Crystal & Symmetry & System & Theory & Remark & Result & experimental value \\
\hline
SnGeSeS & Amm2 & - & DFT-PBEsol & - & volume 23.0 Å³ per atom & - \\
MoRu & P-6m2, No. 187 & (11-20) facet, slab thickness = 9.6 Å & rVV10 & - & density of states within about 0.2 eV of the Fermi level 1.026 states/eV per atom & - \\
GeLi$_{2}$O$_{6}$Te & R3, No. 146 & neutral vacancy on the tellurium sublattice, pure-element reservoirs, 40-atom supercell & DFT-r2SCAN & doubtful: it includes the strain energy of another functional's geometry & defect formation energy 11.71 eV & - \\
CdGeO$_{3}$ ilmenite & - & antimony on the cadmium site, x_Sb = 25% & DFT-PBEsol & doubtful: the moment doesn't fit the electron count, so bands are partly filled on this k-mesh & net spin moment of the cell 0.504 μB; largest spin moment on one atom 0.022 μB & - \\
C15 Mo$_{2}$Zr & Fd-3m, No. 227 & - & DFT-r2SCAN & - & density of states within about 0.4 eV of the Fermi level 0.572 states/eV per atom & - \\
cubic RuTe$_{2}$ & - & (001) facet, slab thickness = 6.5 Å & DFT-PBE & - & electron affinity 4.41 eV & - \\
Ag$_{3}$Sn & Pmmn, No. 59 & (100) facet, slab thickness = 4.7 Å & DFT-PBE & - & calculated band gap 0.00 eV & bulk Ag3Sn (Pmmn): band gap = 0 eV (a metal, no gap) \\
GaAlSb2 & R3m & (11-20) surface, 6.5 Å film & DFT-PBE & doubtful & work function 4.58 eV & - \\
Ga$_{2}$Se$_{3}$ & R-3c, No. 167 & - & PET-OMAD-S (machine-learned potential) & - & volume 21.3 Å³ per atom & Ga2Se3 (Cc): volume = 24.56 Å³/atom (diffraction) \\
wurtzite ZnS & P63mc & (11-20) surface, 5.7 Å film & HSE06@PBE & - & calculated smallest direct gap 3.985 eV & bulk ZnS (2H, P63mc): band gap = 3.91 eV (2 K, gap at Gamma) \\
C$_{2}$SiTi & P3m1, No. 156 & niobium on the titanium site (site 3 of 3), 1 out of 9 & DFT-r2SCAN & - & substitution energy 0.68 eV & - \\
CuLiO & Cmme, No. 67 & neutral vacancy on the oxygen sublattice, supercell size: 24 atoms & DFT-PBE & - & calculated widest gap near the Fermi level 1.432 eV; calculated gap between filled and empty levels 1.432 eV & - \\
HgPbSe$_{2}$ & R3m, No. 160 & - & DFT (LDA) & - & energy of formation -0.16 eV per atom & - \\
CSiO4 & I41md & - & HSE06@PBE & - & calculated widest gap near the Fermi level 7.098 eV; calculated gap between filled and empty levels 7.098 eV & - \\
NiSi$_{2}$Ti & - & (100) thin film, thickness ≈ 8 Å, indices referred to the ordered cell, Nb substituted for the outermost Ti & DFT-PBE & - & work function 4.37 eV & - \\
Mo$_{3}$S$_{5}$Se & - & two-dimensional structure & DFT-PBE & doubtful: the cell and its end members may not have kept one structure & energy of mixing from MoS2 and MoSe2 as such sheets 0.070 meV/atom & - \\
β-cristobalite SiO2 & I-42d & H substituting for O, 1 in 16 & DFT-r2SCAN & - & net spin moment of the cell 1 μB; largest spin moment on one atom 0.203 μB & - \\
Sc2TiSiO7 & Cm & neutral O vacancy (site 4 of 5), 33-atom cell, from the pure elements & DFT-PBE & - & defect formation energy 5.99 eV & - \\
SSeW & P-3m1, No. 164 & two-dimensional structure, 4-layer stack & DFT (LDA) & - & cleavage energy 0.21 J/m² & - \\
B$_{8}$OsRu$_{3}$ & Amm2, No. 38 & - & DFT (LDA) & - & lattice constant a 4.606 Å; lattice constant b 5.670 Å; lattice constant c 8.023 Å & - \\
MoSe$_{3}$TeW & - & two-dimensional structure & DFT-r2SCAN & - & energy of mixing from WMoTe4 and WMoSe4 as such sheets -22.20 meV/atom & - \\
NNb & - & (11-20) thin film, approximately 7 Å thick, with Ta on the outermost Nb sites & optB86b-vdW & - & density of states within about 0.2 eV of the Fermi level 0.550 states/eV per atom & - \\
Bi$_{2}$InSbTe$_{6}$ & Pm, No. 6 & two-dimensional structure, 2-layer stack & MACE-MPA-0+D3(BJ) (machine-learned potential) & - & cleavage energy 0.48 J/m² & - \\
S$_{2}$Se$_{2}$TiZr & P-3m1, No. 164 & neutral vacancy on the selenium sublattice, supercell size: 24 atoms & r2SCAN+rVV10 & - & density of states within about 0.4 eV of the Fermi level 0.486 states/eV per atom & - \\
Si$_{2}$Ta & - & (001) thin film, approximately 8 Å thick, with Ge on the outermost Si sites & r2SCAN+D3(BJ) & - & work function 4.18 eV & - \\
Ge3Si7 & Cm & Mg substituting for Si (site 2 of 7), 1 in 21 & DFT-PBE & doubtful: the moment doesn't fit the electron count, so bands are partly filled on this k-mesh & net spin moment of the cell 0.874 μB; largest spin moment on one atom 0.043 μB & - \\
Mg$_{5}$O$_{6}$Zn & P31m, No. 157 & - & MACE-MPA-0 (machine-learned potential) & - & energy of mixing from ZnO and MgO in the P63mc structure -5.774 meV/atom & - \\
M'-O$_{4}$TaY & P2/c, No. 13 & (010) facet, slab thickness = 16.3 Å & PBE0@PBE & - & calculated band gap 6.75 eV & O4TaY (P2/c): optical gap = 5.1 eV (at an unstated temperature, from absorption and luminescence, on a powder) \\
Ta3NbP4 & C2 & - & PET-OMat-S (machine-learned potential) & - & bulk modulus 202 GPa & - \\
B1 OZn & - & (001) facet, slab thickness = 12.8 Å & PBE0@PBE & - & electron affinity 3.63 eV & OZn (P63mc): electron affinity = 4.2 eV \\
Al$_{4}$AsGaP$_{4}$ & Cm, No. 8 & neutral vacancy on the aluminum sublattice (site 4 of 4), pure-element reservoirs, 30-atom supercell & PBEsol+D3(BJ) & doubtful: it includes the strain energy of another functional's geometry & defect formation energy 5.10 eV & - \\
rock-salt SeSn & - & (001) facet, slab thickness = 6.0 Å & DFT-HSE06 & - & ionization potential 4.57 eV & SeSn (orthorhombic (GeS-type, Pnma)): ionisation energy = 4.92 eV ((100) face, XPS secondary cut-off) \\